hexagonal FeSi (space group P6/mmm, #191); HSE06 hybrid DFT (remark: doubtful); atomic volume 13.8 A^3/atom
Ag3AlGa2O6 (space group C2/m); GW (G₀W₀@PBEsol); calculated minimum direct band gap 2.259 eV
Al5PSb4 (space group R3m); r2SCAN+SOC; electron effective mass m* 0.18 m₀
rhombohedral Ge$_4$SnSSe$_4$ (space group R3m, #160), +1.5% uniaxial deformation along [1$\bar{1}$00]; r2SCAN meta-GGA; lowest optical-branch frequency at the BZ center (negative for an imaginary mode) 34.69 cm⁻¹
rhombohedral Li$_4$SrAs$_2$ (space group R$\bar{3}$m, #166); DFT (PBEsol); electron effective mass m* 0.38 m₀
B19 VPt (space group Pmma, #51); RPA@PBEsol (remark: doubtful: it includes the strain energy of another functional's geometry); heat of formation -0.64 eV/atom
eskolaite (Cr$_2$O$_3$); LC-ωPBE (remark: not the ground state); largest local spin magnetic moment μ$_{spin}$ 2.615 μB; vs observed: ordered moment = 2.76 μB (corundum, for Cr, extrapolated to 0 K)
wurtzite MgTe, under biaxial strain of -0.75% in the (0001) plane; WC (remark: without LO-TO splitting); highest Γ-point phonon frequency 266 cm⁻¹
cubic LiZnN (space group F$\bar{4}$3m, #216), +1% uniaxial deformation along [111]; DFT (PBEsol); calculated E$_g$ 0.65 eV; vs observed: unstrained LiZnN (F-43m): band gap = 1.98 eV (photoacoustic spectroscopy)
tetragonal Ga$_4$Al$_2$P$_3$As$_3$ (space group P$\bar{4}$m2, #115); evGW@r2SCAN; calculated E$_g$ 2.01 eV
monoclinic ZnHg$_2$S$_3$ (space group Cc, #9); DFT (PBEsol) (remark: without LO-TO splitting); highest Γ-point phonon frequency 308 cm⁻¹
tetragonal BaSrTe$_2$ (space group P4/mmm, #123), +1% uniaxial deformation along [001]; r2SCAN meta-GGA; mean ε$_{trans}$ -0.116 %